crystal & space group & system & functional & remark & magnetization M [μB/atom] & experiment \\
\hline
ordered Hf$_{0.75}$Ti$_{0.25}$Fe$_2$ & No. 160 & (10-10)-plane biaxial strain: +1.5% & mTASK & doubtful & 1.22 & - \\
Gd-Ag-Zn compound Gd$_2$AgZn & No. 123 & (001) in-plane biaxial strain of +2%, no out-of-plane cell relaxation & r2SCAN & - & 3.76 & - \\
Ca-Co-Pt-Ga compound CaCoPt$_2$Ga$_4$ & No. 166 & - & MS-B86bl & - & 0.15 & - \\
Re-Ni-Sn compound ReNiSn & No. 216 & - & PBEsol & - & 0.74 & - \\
NpP & Fm-3m & - & AM05 & - & 1.74 & - \\
MgMoF6 & P63/mmc & - & PBEsol & - & 0.23 & - \\
Gd-Ni-In compound GdNi$_4$In & No. 216 & in the UNi$_4$In lattice & PBEsol+U & - & 1.16 & unstrained GdNi4In (F-43m): saturation moment per atom = 1.15 μB (powder, 2 K, SQUID magnetometry) \\
VNi$_2$Se$_6$ (vanadium nickel selenide) & No. 12 & in the VNi$_2$Te$_6$ lattice & HSE12s & doubtful: the cells may be in different spin or electronic states, so their differences needn't come from the stated change & 0.11 & - \\